Computed values

monoclinic C12H8Cu2N4S3 in P2/c; r2SCAN+rVV10; average electron effective mass: 5.90 m₀
monoclinic MgAm2VO6 in C2/m; r2SCAN+U; average electron effective mass: 4.60 m₀
orthorhombic CsMgCd3As3 in Pmm2; r2SCAN+rVV10; average electron effective mass: 0.16 m₀
BiCr3(BO3)4 in R32; r2SCAN+U; average electron effective mass: 3.40 m₀
orthorhombic BaLuCuSe3 in Cmcm; r2SCAN+rVV10; average electron effective mass: 0.53 m₀
triclinic C13H15ClN2O4 in P-1; r2SCAN+rVV10; average electron effective mass: 3.50 m₀
PtS2O6F2 in P-3; r2SCAN+rVV10; average electron effective mass: 39.00 m₀
monoclinic GeAs; r2SCAN+rVV10; average electron effective mass: 0.16 m₀; vs observed: electron mass = 0.18 m_e (single crystal, light holes, 120 K, time-resolved ARPES)
triclinic C12H10Cu3N36O2 in P-1; r2SCAN+rVV10; average electron effective mass: 5.60 m₀
monoclinic Ag2PdF5 in C2/c; r²SCAN; average electron effective mass: 7.40 m₀
orthorhombic SrCu2SiSe4 in I222; r²SCAN; average electron effective mass: 0.40 m₀
orthorhombic Ra2DyCu2CoO7 in Pmmm; r2SCAN+U; average electron effective mass: 0.70 m₀
K2HfSeS2 in Cmcm; r2SCAN+rVV10; average electron effective mass: 0.67 m₀
chalcopyrite GaAs0.5P0.5 in I-42d; r²SCAN; average electron effective mass: 0.18 m₀
monoclinic Ba6PN2F3 in C2/m; r2SCAN+rVV10; average electron effective mass: 0.63 m₀
rhombohedral CsLi2ScI6 in R-3; r2SCAN+rVV10; average electron effective mass: 5.30 m₀
monoclinic Hf2Rh2BiSb in Pm; r²SCAN; average electron effective mass: 1.10 m₀
orthorhombic RbMnZrF7 in Cmcm; r2SCAN+U; average electron effective mass: 17.00 m₀
rhombohedral Pr(HCO2)3 in R3m; r²SCAN; average electron effective mass: 1.40 m₀
CdTcO4Br in C2/m; r²SCAN; average electron effective mass: 4.60 m₀
cubic CuBr in Fm-3m; r²SCAN; average electron effective mass: 0.34 m₀; vs observed: CuBr (zincblende, F-43m): electron mass = 0.2 m_e
monoclinic Ca2AgScSe4 in P2/m; r²SCAN; average electron effective mass: 0.62 m₀
orthorhombic K5Pb3As3 in Pnma; r2SCAN+rVV10; average electron effective mass: 0.74 m₀
monoclinic RbK3Zn2Sn2 in Pm; r²SCAN; average electron effective mass: 0.83 m₀
spinel Li2ZnMn3O8; r2SCAN+U; average electron effective mass: 1.40 m₀
cubic Be3Mn4Si3O12Te in P-43n; r2SCAN+U; average electron effective mass: 0.42 m₀
rhombohedral Sc3VO6 in R-3; r2SCAN+U; average electron effective mass: 22.00 m₀
triclinic C14H10ClNO2 in P-1; r2SCAN+rVV10; average electron effective mass: 6.80 m₀
monoclinic Rb2YAcS4 in P2/m; r2SCAN+rVV10; average electron effective mass: 0.62 m₀
rhombohedral ZnIn2S4 in R3m; r2SCAN+rVV10; average electron effective mass: 0.18 m₀
trigonal Pm2GeI2 in P-3m1; r2SCAN+rVV10; average electron effective mass: 0.29 m₀
C20H24N6NiO4 in P-1; r2SCAN+rVV10; average electron effective mass: 12.00 m₀